DFT results

Within r²SCAN+SOC, WMo2STe3Se2 in Cm (+3% biaxial strain in the (001) plane) is found to have a theoretical band gap E_g of 0.53 eV. Within vdW-DF-cx, CsMg4PAs2 in P4/mmm (at 3 GPa) is found to have a theoretical band gap E_g of 1.12 eV. Be3Hg5S6Se2 in P3m1 was studied in HISS, where its theoretical band gap E_g equals 0.73 eV. Within DFT-r2SCAN, CsRbHCl in R3m, no. 160 is found to have a theoretical band gap E_g of 3.64 eV. ScInS3 in Cmc2_1, no. 36 was studied in HSE06+D3(BJ), where its theoretical band gap E_g equals 2.60 eV. Within r²SCANh, zinc-blende magnesium selenide is found to have a theoretical band gap E_g of 3.86 eV. In experiments on it, the band gap is 4.05 eV (zinc blende, 300 K). Within DD-RSH-CAM+SOC, ZrTiSi2O8 in Immm, no. 71 is found to have a theoretical band gap E_g of 4.21 eV. PbZn4Te5 in Imm2, no. 44 (keeping the HgZn4Te5 lattice) was studied in DFT-r2SCAN, where its theoretical band gap E_g equals 1.23 eV. Within DFT (LDA), AgBiOSe in P4/nmm, no. 129 (biaxially strained by +3% in the (110) plane) is found to have a theoretical band gap E_g of 0.21 eV. In the lab, unstrained AgBiOSe (P4/nmm) shows a band gap of 0.96 eV (powder, optical characterization). LiAg2Ga3O6 in C2/m, no. 12 was studied in r²SCAN+D4, where its theoretical band gap E_g equals 1.70 eV. Nb2CoAl8 in P4/mmm was studied in DFT (LDA), where its theoretical band gap E_g equals 0.00 eV. Within r²SCAN+rVV10, ordered Sn0.75Ge0.25Te in P3m1, no. 156 is found to have a theoretical band gap E_g of 0.00 eV.